r2SCAN+D3(BJ) run on C13H16Ru (space group P212121), at 8 GPa finished: volume = 7 Å³/atom; vs experiment: C13H16Ru (P212121) at ambient pressure: volume = 8.90 Å³/atom (150 K, diffraction)
GGA-PBEsol run on Cd3Zn2Se3Te2 (space group Cm), -1.5% uniaxial strain along [100] finished: volume = 28 Å³/atom
GGA-PBEsol run on Pu2Rh2In (space group P4/mbm), +0.8% uniaxial strain along [100] finished: density of states within about 0.2 eV of the Fermi level = 2.723 states/eV per atom, spin polarisation near the Fermi level = 82.29 %, largest spin moment on one atom = 4.563 μB, energy relative to the unstrained cell = 0.281 meV/atom, uniaxial stress, positive in tension = 0.549 GPa
LDA run on C2Cl4N3P (space group Cmcm), +0.75% biaxial strain in the (010) plane finished: calculated smallest direct gap = 3.429 eV
GGA-PBEsol run on PuH3 (space group P63/mmc) finished: net magnetic moment = 1.2 μB/atom
MACE-MPA-0 (machine-learned potential) run on CoPt3Ni2Ti3 (space group Imm2) finished: volume = 15 Å³/atom
r2SCAN+rVV10 run on Au2In2SnSb (space group R3m) finished: density of states within about 0.2 eV of the Fermi level = 0.296 states/eV per atom
r²SCAN run on Pt5AgSi (space group P4/mmm) finished: bulk modulus = 217 GPa